crystal  space group  system  experiment  functional  remark  result
diamond-cubic Ge  Fd-3m  -  volume = 22.63 Å³/atom (diffraction)  DFT-LDA  -  atomic volume 22.3 Å3/atom
ruthenium tetraboride (RuB4)  Pnnm  uniaxial [100] strain of +2.4%  -  PET-OMAD-S (machine-learned potential)  -  ΔE vs. the undeformed cell 3.278 meV per atom; stress along the uniaxial loading direction (positive for tension) 4.893 GPa
Ca2NF  P-3m1  -  -  DFT-LDA  -  elastic stiffness c33 183.8 GPa; elastic stiffness c44 12.98 GPa
GaAlSb2  P-4m2  at 2 GPa  -  DFT (PBE)  -  atomic volume 29.0 Å3/atom
Si8Ge3C3Sn2  P3m1  -  -  DFT (PBE)  -  a-axis lattice constant 3.722 Å; cell length c 25.13 Å; density ρ 3.945 g/cm³; mean NN distance 2.201 Å; shortest C nearest-neighbour distance 1.888 Å; longest C–neighbour distance in the first coordination sphere 2.226 Å
InGa3AlP5  R3m  -  -  PET-OMat-S (machine-learned potential)  -  formation enthalpy -0.40 eV atom⁻¹
Ca6BiPbN2  Fm-3m  -  -  AM05  -  DOS near E_F (about ±0.2 eV) 0.465 states/eV per atom
η-Hf3N2  R-3m  under uniaxial strain of +2% in the [0001] direction, other dimensions fixed  -  RPBE  -  DOS near E_F (about ±0.2 eV) 0.308 states/eV per atom; ΔE vs. the undeformed cell 6.859 meV per atom; stress along the uniaxial loading direction (positive for tension) 7.300 GPa
LaBi3O8  Cm  -  -  WC  doubtful: it includes the strain energy of another functional's geometry  formation enthalpy -1.48 eV atom⁻¹
γ-CuTi-type ZrAg  -  -  -  rev-vdW-DF2  -  DOS near E_F (about ±0.2 eV) 0.573 states/eV per atom; Fermi-surface average of v_F 4.763 10⁵ m/s
zirconium disulphide (ZrS2)  -  freestanding sheet  -  DFT (PBE)  -  EA 5.27 eV
Au2In  P63/mmc  -  -  PET-OMAD-S (machine-learned potential)  -  atomic volume 18.7 Å3/atom
Si7C6Ge  R3m  -  -  rev-vdW-DF2  doubtful: the k-mesh, or the interpolation on it, may be too coarse  DOS near E_F (about ±0.4 eV) 0.126 states/eV per atom
AgCuO  Cmme  -  -  PBE+D3  -  theoretical E_gap 0.22 eV
ZnPbO2  P4mm  uniaxial [110] strain of +0.8%  -  DFT-LDA  -  theoretical minimum vertical band gap 1.804 eV
InGaSe2  -  freestanding sheet, biaxial in-plane strain ε = -0.75%  -  r2SCAN meta-GGA  doubtful  EA 4.26 eV